formula & symmetry & system & functional & remark & result & measured \\
\hline
trigonal KNi2AlO6 & P-31m & - & r2SCAN+U & - & modulus of rigidity (G) 36 GPa; modulus of elasticity in tension 93 GPa & - \\
monoclinic AgAu3Sc2In2O8 & C2/m & - & DFT (r2SCAN) & - & atomic volume 14.3 Å3/atom & - \\
tetragonal ZrTaIr2SnSb & P-4m2 & (101) surface & DFT (PBEsol) & may be polar & E_surf 1.92 J/m² & - \\
rhombohedral strontium manganese trioxide & R-3m & - & r2SCAN+U & - & calculated direct gap E_g^dir 2.49 eV & SrMnO3 (4H hexagonal perovskite, P63/mmc): band gap 2.5 eV (film, UV-Vis transmission) \\
tetragonal Ba2SrTi2O7 & I4/mmm & - & r2SCAN+rVV10 & - & ΔH_f -3.42 eV/atom & - \\
hexagonal Li2ZnO2 & P6_3/mmc & - & r2SCAN+rVV10 & - & ΔH_f -1.82 eV/atom & - \\
CeHfO2N & Pna21 & - & DFT (r2SCAN) & - & density ρ 8.85 g cm⁻³; ΔE vs. competing phases 33 meV per atom; cohesion energy 7.23 eV/atom & - \\
YNiAl4 & Cmcm & elements: metals & DFT (r2SCAN) & - & minimum swap energy ΔE_swap over pairs of unlike atoms 1.72 eV & - \\
orthorhombic ordered PtGe0.5Si0.5 & Pmc2_1 & (100) surface & RPBE & - & RPBE adsorption energy of H -0.51 eV; CO adsorption energy using the revised PBE functional of Hammer, Hansen and Nørskov -0.75 eV; H adsorption energy minus CO adsorption energy (RPBE) 0.25 eV & - \\
β′-molybdic anhydride & - & (10-2) surface & DFT (r2SCAN) & - & E_surf 0.65 J/m² & - \\
tetragonal Cs3ZnF5 & I4/mcm & - & DFT (r2SCAN) & - & density ρ 4.64 g cm⁻³; ΔE vs. competing phases 16 meV per atom; cohesion energy 3.71 eV/atom & - \\
rhombohedral dimolybdenum trioxide & R-3c & (01-12) surface & r2SCAN+U & - & E_surf 1.54 J/m² & - \\
rhombohedral Rb2PbW3O12 & R32 & - & DFT (r2SCAN) & - & modulus of rigidity (G) 47 GPa; modulus of elasticity in tension 119 GPa & - \\
orthorhombic Nb3MoN6 & Pmc2_1 & neutral N vacancy (V_{N}) & DFT (r2SCAN) & - & total magnetic moment difference (cell with one vacancy minus perfect cell) 0.00 μ_B & - \\
tetragonal HfNbSi & I4/mmm & - & DFT (r2SCAN) & - & net magnetization 0.00 μB/atom & - \\
triclinic Tb6IrI10 & P-1 & - & r2SCAN+rVV10, without spin-orbit coupling, averaged at 300 K, over all directions & - & direction-averaged hole mass 2.46 m_e & - \\
rhombohedral Mg8ThSi7F48 & R-3 & - & hybrid DFT (HSE06) & - & calculated VBM–CBM gap 9.81 eV & - \\
orthorhombic ordered WSe0.5S1.5 & Pnma & - & DFT (r2SCAN) & - & modulus of rigidity (G) 30 GPa; modulus of elasticity in tension 72 GPa & - \\
triclinic Ir4Si3As2Te3 & P-1 & - & r2SCAN+rVV10 & - & B_0 156 GPa & - \\
monoclinic Nb3V7O20 & Cm & - & DFT (r2SCAN) & - & ΔH_f -2.74 eV/atom & - \\
monoclinic CsNi2B2 & C2/m & - & DFT (r2SCAN) & - & atomic volume 18.4 Å3/atom & - \\
cubic thorium diphosphate & Pa-3 & - & DFT (r2SCAN) & - & density ρ 3.72 g cm⁻³; ΔE vs. competing phases 19 meV per atom; cohesion energy 6.23 eV/atom & density 4.06 g/cm³ (α, cubic, powder) \\
tetragonal MnCoNiGe & P4/nmm & - & DFT (r2SCAN) & - & density ρ 8.60 g cm⁻³; ΔE vs. competing phases 1 meV per atom; cohesion energy 4.43 eV/atom; N(E_F) 0.33 per eV per atom & - \\
orthorhombic K2BeS2 & Ibam & - & DFT (r2SCAN) & - & density ρ 2.14 g cm⁻³; ΔE vs. competing phases -44 meV per atom; cohesion energy 3.62 eV/atom & - \\